According to HSE06, RbCdSb (space group P-6m2) has a calculated band gap of 0.62 eV.

According to HSE06, orthorhombic Ba1 Pd1 S2 (space group Cmcm) has a calculated band gap of 1.19 eV.

According to r2SCAN, monoclinic F3 Ge1 (space group P2_1/c) has a calculated band gap of 4.73 eV.

At the HSE06 level, trigonal F6 K2 Ti1 (space group P-3m1) shows a calculated band gap of 7.14 eV.

According to r2SCAN, rhombohedral Bi6 Cs1 Sr1 (space group R-3m) has a calculated band gap of 0.00 eV.

At the r2SCAN level, monoclinic Bi1 Na1 Sn2 Te4 (space group C2/m) shows a calculated band gap of 0.61 eV.

According to r2SCAN, tetragonal Ge1 Na2 S4 Zn1 (space group I-4) has a calculated band gap of 3.07 eV.

According to r2SCAN+rVV10, monoclinic Be2 Cl6 Ra1 (space group C2) has a calculated band gap of 5.77 eV.

At the HSE06 level, orthorhombic Br1 Hg1 Lu1 Se1 (space group Cmcm) shows a calculated band gap of 1.39 eV.

At the r2SCAN+U level, orthorhombic F4 Li1 Mo1 (space group Cmmm) shows a calculated band gap of 3.89 eV.

At the DD-r2SCANH with spin-orbit coupling level, triclinic Ba1 Nb1 O6 Ta1 (space group P-1) shows a calculated band gap of 4.90 eV.

According to r2SCANh, cubic Al2 Cu1 Pd1 (space group Fm-3m) has a calculated band gap of 0.00 eV.

At the r2SCAN+rVV10 level, orthorhombic Cl1 S1 Zr1 (space group Pmmn) shows a calculated band gap of 0.00 eV.

According to r2SCAN+rVV10, tetragonal As2 K1 Nb1 Ni1 (space group I-4m2) has a calculated band gap of 0.00 eV.

At the HSE06 level, alpha-TeO2 shows a calculated band gap of 4.18 eV. Measurements on it find a band gap of 3.69 eV (powder, 295 K, diffuse reflectance).

At the GW (G0W0@r2SCAN) level, ZnAl2S4 (space group Fd-3m) shows a calculated band gap of 3.98 eV. In experiments on it, the band gap is 3.5 eV (single crystal, 300 K, optical absorption edge).

At the r2SCAN level, monoclinic Li1 N4 Ti3 (space group C2/m) shows a calculated band gap of 0.00 eV.

According to HSE06, rhombohedral Cs1 F7 W1 (space group R3) has a calculated band gap of 6.44 eV.

At the DD-r2SCANH with spin-orbit coupling level, CsPbF3 (space group R3c) shows a calculated band gap of 5.50 eV.

At the r2SCAN level, triclinic F6 Hg2 Rh1 Tl1 (space group P-1) shows a calculated band gap of 0.80 eV.

At the DD-RSH-CAM with spin-orbit coupling level, tetragonal Ag1 Br2 Li1 (space group I-42d) shows a calculated band gap of 5.47 eV.

According to r2SCAN+rVV10, tetragonal Ac1 Ba1 F3 Te2 (space group P4mm) has a calculated band gap of 0.00 eV.

According to DD-r2SCANH with spin-orbit coupling, monoclinic Br4 Hg1 La2 S2 (space group C2/m) has a calculated band gap of 4.05 eV.

According to r2SCAN+rVV10, monoclinic La1 P1 S3 Se1 (space group P2_1/c) has a calculated band gap of 2.12 eV.

According to HSE06, orthorhombic ordered K0.5Na0.5NO2 (space group Fddd) has a calculated band gap of 4.51 eV.

According to HSE06, Cu3TaTe2Se2 (space group Cmm2) has a calculated band gap of 1.88 eV.

According to r2SCAN+rVV10, orthorhombic Al1 O1 Sc3 (space group Cmcm) has a calculated band gap of 0.00 eV.

At the r2SCAN level, trigonal La2CH2 (space group P-3m1) shows a calculated band gap of 0.00 eV.

At the r2SCAN+rVV10 level, monoclinic Ba2 O7 Si2 Zn1 (space group C2/c) shows a calculated band gap of 4.75 eV.

At the HSE06 level, trigonal ordered Mg0.8Hg0.2O (space group P3m1) shows a calculated band gap of 2.47 eV.

At the G0W0 with spin-orbit coupling level, cubic Ca1 H6 Ir1 K1 (space group F-43m) shows a calculated band gap of 5.08 eV.

According to HSE06, monoclinic Ba1 S2 (space group C2/c) has a calculated band gap of 2.73 eV. Experimentally, Ba1 S2 (C2/c) has a band gap of 2.72 eV (nanostructure, diffuse reflectance).